Simulation summary

Formula	Space group	Method	Result	experiment
Ta2ZrS2Se4	P3m1	LDA	atomic volume 21.3 Å³/atom	-
Cu₂ZnGeSe₄	Pmn2₁	rSCAN	calculated direct band gap 0.204 eV	Cu2ZnGeSe4 (I-4): band gap = 1.38 eV (powder, diffuse reflectance)